Calculated properties

DFT (PBE) predicts that MgSiN₂ in No. 160 (+3% biaxial strain in the (0001) plane) has a volume per atom of 11.6 A^3/atom. DFT (PBEsol) gives the bismuth titanium aluminum oxide Bi₂TiAlO₆ in No. 123 a volume per atom of 11.4 A^3/atom. DFT (PBE) gives the tin hafnium fluoride Sn₃HfF₁₀ in No. 47 a volume per atom of 14.0 A^3/atom. DFT (PBE) predicts that Mn2SeSO8 in Amm2 (no spin) has a volume per atom of 11.6 A^3/atom. SevenNet-l3i5 (machine-learned potential) predicts that LaTiBiO6 in P312 has a volume per atom of 14.7 A^3/atom. PET-OMAD-S (machine-learned potential) gives the cadmium magnesium selenide Cd₂MgSe₃ in No. 119 a volume per atom of 27.5 A^3/atom. PET-MAD-S 1.6 (machine-learned potential) predicts that CsTlBrF2 in Imm2 has a volume per atom of 27.8 A^3/atom. PET-OMat-S (machine-learned potential) gives LiAlNb2O6 in Pmm2 (at 8 GPa) a volume per atom of 11.3 A^3/atom. MACE-MPA-0 (machine-learned potential) gives CoAl intermetallic in No. 164 a volume per atom of 13.2 A^3/atom. SevenNet-0 (machine-learned potential) gives ordered Mg₀.₁₂₅Cd₀.₂₅Zn₀.₆₂₅S in No. 156 a volume per atom of 22.0 A^3/atom. DFT (PBE) gives the tantalum tungsten platinum silicide Ta₂WPtSi₄ in No. 6 a volume per atom of 15.2 A^3/atom. DFT (PBEsol) gives the magnesium oxide MgO in No. 136 (+2% uniaxial strain along [001]) a volume per atom of 12.4 A^3/atom. In experiments on unstrained MgO (Fm-3m), the volume is 9.34 Å³/atom (diffraction).